According to DFT (r2SCAN), cubic YScAuZn in F-43m has a modulus of rigidity (G) of 32.6 GPa, an E-modulus of 87.0 GPa, a transverse contraction ratio of 0.34, a crystallographic density Dx of 7.85 g/cc, a bulk modulus (K) of 88.2 GPa and a universal anisotropic index of 0.14. At the r²SCAN+rVV10 level, La6GeP2Te3 in C2/m shows an elastic constant C46 of -10.1 GPa. According to DFT (r2SCAN), orthorhombic Pb2PaZrO8 in Cmmm has a bandgap calculated with spin–orbit coupling (SOC) of 0.00 eV. According to DFT (r2SCAN), tetragonal LuPd5As in P4/mmm has an enthalpy of formation of -0.76 eV per atom. According to DFT (r2SCAN), Sc3CoRh2 in P-3m1 has an enthalpy of formation of -0.81 eV per atom. At the DFT (r2SCAN) level, MgNb3O8 in Cm shows a K0 of 143 GPa. According to DFT (r2SCAN), Ni3CuN in Pm-3m has an enthalpy of formation of -0.02 eV per atom. At the r²SCAN+U level, Li3BiMnO6 in C2 shows a me* of 1.20 m₀. According to DFT (r2SCAN), Mg3Au2In in P4/mmm has a total DOS at the Fermi energy calculated with SOC of 0.30 per eV per atom. At the hybrid DFT (HSE06) level, orthorhombic Y3GaS6 in Cmc2_1 shows a calculated bandgap energy of 3.09 eV. In experiments on Y3GaS6 (Cmc21), the band gap is 2.88 eV (powder, optical absorption edge). At the DFT (r2SCAN) level, monoclinic MgAu2Ge in P2_1/m shows a plasma frequency ωp of 5.79 eV, an rms Fermi velocity ⟨v_F²⟩^(1/2) of 8.81 ×10⁵ m/s, a product of electrical resistivity ρ and carrier mean free path λ of 13.4 ×10⁻¹⁶ Ω m², a smallest intraband plasma frequency of 5.10 eV, a largest principal value of ωp of 6.38 eV and a product of bulk resistivity and mean free path (ρ0λ) along the optimal axis of 11.0 ×10⁻¹⁶ Ω m². According to DFT (r2SCAN), SrPtGa in Pnma has a modulus of the gallium nuclear quadrupole coupling e²Qq/h of 8.93 MHz and a highest-frequency Ga NQR line of 4.69 MHz. According to DFT (r2SCAN), orthorhombic Al2W3O12 in Pbcn has a ratio of bulk to shear moduli (K/G) of 1.29, a longitudinal sound velocity of 4.67 km/s, a transverse acoustic velocity of 2.89 km/s, a Debye sound velocity vD of 3.18 km/s, a θD of 381 K and a κL,min of 0.94 W/m-K. At the r²SCAN+rVV10 level, orthorhombic Cs4H2BrF in Imma shows a n(Cs 5p) per atom summed over filled states of 6.0, a Cs 5p-band center vs. VBM (occupied states) of -8.20 eV, a n(H 1s) per atom summed over filled states of 1.6, a H 1s-band center vs. VBM (occupied states) of -0.29 eV, a n(Br 4p) per atom summed over filled states of 5.8 and a Br 4p-band center vs. VBM (occupied states) of -2.45 eV. At the r²SCAN+U level, monoclinic CrO(PO4) in Cc shows a cell volume per atom of 13.3 Å³/atom. At the r²SCAN+rVV10 level, orthorhombic BaS3 in Aea2 shows a cell volume per atom of 27.8 Å³/atom. In experiments on BaS3 (P21212), the volume is 24.16 Å³/atom (diffraction). At the DFT (r2SCAN) level, rhombohedral Nb2V3Ge in R-3m shows a Nb-site Vzz of -3.21 ×10²¹ V/m², an asymmetry parameter of the electric field gradient at Nb of 0.00, a modulus of the niobium nuclear quadrupole coupling e²Qq/h of 24.8 MHz, a highest-frequency Nb NQR line of 4.14 MHz, a V-site Vzz of -1.67 ×10²¹ V/m² and an asymmetry parameter of the electric field gradient at V of 0.82. At the DFT (r2SCAN) level, VNiB in Cmcm shows a modulus of the nickel nuclear quadrupole coupling e²Qq/h of 5.26 MHz, a highest-frequency Ni NQR line of 2.63 MHz, a B-site Vzz of 0.08 ×10²¹ V/m², an asymmetry parameter of the electric field gradient at B of 0.52, a modulus of the boron nuclear quadrupole coupling e²Qq/h of 0.081 MHz and a highest-frequency B NQR line of 0.042 MHz. At the hybrid DFT (HSE06) level, MnPdCl6 in P-31m shows a largest sphere-integrated Mn moment magnitude of 4.46 Bohr magnetons. According to DFT (r2SCAN), triclinic Ba2(C3O3N3)(OCN) in P-1 has an elastic constant C44 of 14.9 GPa, an elastic constant C55 of 16.3 GPa, an elastic constant C66 of 31.1 GPa, an elastic constant C14 of -3.6 GPa, an elastic constant C15 of -5.9 GPa and an elastic constant C16 of 4.7 GPa. At the r²SCAN+rVV10 level, triclinic C28H24HgN2O2S2 in P-1 shows a calculated minimum direct energy gap of 3.18 eV and a bandgap calculated with spin–orbit coupling (SOC) of 3.17 eV. According to DFT (r2SCAN), NbRuSi in Ima2 has a mean atoms-in-molecules (AIM) basin volume for Nb of 13.3 Å3, a mean atoms-in-molecules (AIM) basin volume for Ru of 16.8 Å3 and a mean atoms-in-molecules (AIM) basin volume for Si of 13.7 Å3. According to DFT (r2SCAN), tetragonal Y5Rh2Zn in I4/mcm has a cell volume per atom of 24.5 Å³/atom. According to r²SCAN+U, orthorhombic K2CuCdF6 in Cmmm has a net spin moment of 0.00 Bohr magnetons per atom.